{"compound": "MgTe", "space_group": "P-3m1", "method": "r²SCAN+D3(BJ)", "V/N [A^3/atom]": 32.8, "expt.": "MgTe (P63mc): volume = 32.42 Å³/atom (diffraction)"}
{"compound": "C6H9N5Pd", "space_group": "No. 2", "system": "at 8 GPa", "method": "TASK", "remark": "doubtful", "effective mass of electrons [m₀]": 3.76}
{"compound": "ZrScZn4", "space_group": "No. 186", "system": "in the ScAgZn4 lattice", "method": "DFT-PBEsol", "bulk modulus B0 [GPa]": 126}
{"compound": "NiAlF6", "space_group": "No. 148", "method": "optB88-vdW", "remark": "doubtful", "V/N [A^3/atom]": 10.4}
{"compound": "HfNi2Si2", "space_group": "No. 139", "method": "DFT-r2SCAN", "lattice parameter a [angstrom]": 3.722, "lattice constant c [angstrom]": 9.608, "mass per unit volume [g/cc]": 8.784, "⟨dNN⟩ [angstrom]": 2.370, "distance from hafnium to the closest atom in its first coordination shell [angstrom]": 2.871, "maximum first-shell Hf–neighbour separation r_max [angstrom]": 3.039}
{"compound": "ScPt5Sb", "space_group": "No. 123", "system": "+3.6% uniaxial strain parallel to [100]", "method": "LAK", "mean density of states in a window of roughly ±0.2 eV centred on EF [states/eV per atom]": 0.151}
{"compound": "ordered RuPSe0.5S0.5", "space_group": "No. 2", "system": "ordered, space group P-1, 64% unlike pairs", "method": "DFT-r2SCAN", "V/N [A^3/atom]": 15.7}
{"compound": "Ga4AsTe3", "space_group": "No. 65", "method": "PET-OMAD-S (machine-learned potential)", "shear modulus (VRH average) [GPa]": 27.13, "Hill-averaged Young's modulus [GPa]": 70.69, "Hill-averaged Poisson ratio": 0.303, "longitudinal sound speed in the polycrystalline material [km s⁻¹]": 3.786, "aggregate shear-wave velocity VS [km s⁻¹]": 2.015, "ΘD (elastic) [K]": 236.1}
{"compound": "LiFeBr2I2", "space_group": "No. 5", "system": "under biaxial strain of +1.5% in the (001) plane", "method": "DFT-r2SCAN", "magnetic moment [μB/atom]": 0.00}
{"compound": "C4H10N4O2", "space_group": "P-1", "method": "SCAN+rVV10", "calculated smallest valence-to-conduction band gap at the same k-point [eV]": 5.411}
{"compound": "LiCdSeH", "space_group": "No. 166", "method": "r²SCAN+rVV10", "calculated Eg [eV]": 2.44}
{"compound": "EuAuAg", "space_group": "No. 12", "method": "DFT-PBEsol", "mean bond length between the Eu site and its 16 nearest neighbours [angstrom]": 3.422}
{"compound": "Hg4SrAs2", "space_group": "No. 166", "method": "DFT-PBEsol", "V/N [A^3/atom]": 24.4}
{"compound": "Ba2AlAgO4", "space_group": "No. 123", "method": "DFT-HSE06", "calculated smallest valence-to-conduction band gap at the same k-point [eV]": 3.329, "shear modulus (VRH average) [GPa]": 42.25, "Hill-averaged Young's modulus [GPa]": 111.3, "elastic tensor component C11 [GPa]": 157.0, "elastic tensor component C12 [GPa]": 84.34, "elastic tensor component C13 [GPa]": 70.12}
{"compound": "V3HfCN3", "space_group": "P4/mmm", "method": "PET-OMat-S (machine-learned potential)", "remark": "without LO-TO splitting", "maximum zone-center phonon frequency (no LO-TO splitting) [cm⁻¹]": 746}
{"compound": "V4N3", "space_group": "No. 166", "system": "in the Ti4N3 lattice", "method": "DFT-r2SCAN", "mean density of states in a window of roughly ±0.2 eV centred on EF [states/eV per atom]": 0.710}